Calculations on ScRhCuZn in F-43m with r²SCAN yield a mean atomic volume of 14.7 Å³ per atom.

With rSCAN, we obtain for K2TlAsCl6 in R3 (remark: doubtful: it includes the strain energy of another functional's geometry) a formation enthalpy of -1.41 eV/atom.

With r²SCAN, we obtain for ordered Mg0.2Cd0.8Se in R3m (+2.4% (0001) biaxial strain) a computed Eg^dir of 1.179 eV.

With GGA-PBEsol, we obtain for BaBiAsO6 in P312 a compression modulus of 91 GPa.

With rev-vdW-DF2, we obtain for C49 TiSi2 a DOS near EF (about ±0.2 eV) of 0.268 states/eV per atom.

Calculations on double perovskite Cs2NaInBr6 with DFT-LDA yield a mean atomic volume of 32.2 Å³ per atom.

With SevenNet-l3i5 (machine-learned potential), we obtain for RbHS in Cmcm (-2% (001) biaxial strain) an E_strain of 1.576 meV/atom and a mean biaxial stress (tension positive) of -0.460 GPa.

With LAK, we obtain for SrHfIr2Al in I-4m2 a mean atomic volume of 21.3 Å³ per atom.

Calculations on LaAgSi in I4_1md with PET-OMAD-S (machine-learned potential) yield a formation enthalpy of -0.56 eV/atom.

With optB86b-vdW, we obtain for WCr2 in Fd-3m a DOS near EF (about ±0.2 eV) of 1.495 states/eV per atom.

With PBEsol on HSE06 bands + spin-orbit coupling, we obtain for wurtsalt ZnZrN2 in P3m1 (+3% (0001) biaxial strain) an isotropic average of the electron mobility at T = 300 K of 23.89 cm²/Vs, a mean electron mobility in the plane of strain at 300 K of 30.31 cm²/Vs, an electron mobility μ⊥ (perpendicular to the strained plane, T = 300 K) of 11.04 cm²/Vs, a hole mobility at 300 K averaged over x, y and z of 80.62 cm²/Vs, a mean in-plane hole mobility at 300 K (plane of strain) of 102.4 cm²/Vs and a hole mobility μh normal to the plane of strain at 300 K of 37.10 cm²/Vs.

With BEEF-vdW, we obtain for L21 TaNi2Al a mean atomic volume of 13.5 Å³ per atom.

With optB86b-vdW, we obtain for NiAl5 in C2/m a mean atomic volume of 14.8 Å³ per atom.

Calculations on NaH2N in P-42_1m (-0.5% (001) biaxial strain) with HSE06+D3 yield a computed energy gap of 4.07 eV.

With r²SCAN, we obtain for Heusler MnCo2Sn a formation enthalpy of -0.15 eV/atom. When it is measured, the formation enthalpy is -62.5 kJ/mol, or -0.162 eV per atom (give or take 0.029, at 298 K, by direct synthesis calorimetry).

Calculations on Hf5Zn in P-62m with PET-MAD-S 1.6 (machine-learned potential) yield a formation enthalpy of 0.02 eV/atom.

With r²SCAN, we obtain for Ca4ZnHg3As4 in P1 a mean Hg–neighbor distance (4 nearest neighbors) of 2.811 Å.

With DFT-LDA, we obtain for Ca2Pd3Cu in R-3m a DOS near EF (about ±0.2 eV) of 0.412 states/eV per atom.

Calculations on ZrAuCd2 in P4/mmm with GGA-PBEsol (remark: without LO-TO splitting) yield a highest optical phonon frequency at Γ of 192 cm⁻¹.

With r²SCAN, we obtain for V2CGe in P6_3/mmc (6 GPa) a mean atomic volume of 11.4 Å³ per atom.

Calculations on Pd3In2Ge in P6/mmm with MACE-MPA-0 (machine-learned potential) yield a wavenumber of the lowest-lying optical phonon at the Brillouin zone centre (negative if imaginary) of -68.79 cm⁻¹.

Calculations on Ta2AuSi in P4/mmm with HSE yield a computed energy gap of 0.00 eV.

Calculations on CaBe5P4 in P-3m1 with GGA-PBEsol yield a computed energy gap of 0.42 eV.

Calculations on Ag5In in P-62m with GGA-PBEsol yield a C33 of 179.7 GPa, a C44 of 25.75 GPa, a Hill-averaged Poisson ratio of 0.375, an isotropic aggregate VP of 3.795 km/s, a polycrystalline transverse sound velocity of 1.698 km/s and a ΘD (elastic) of 220.4 K.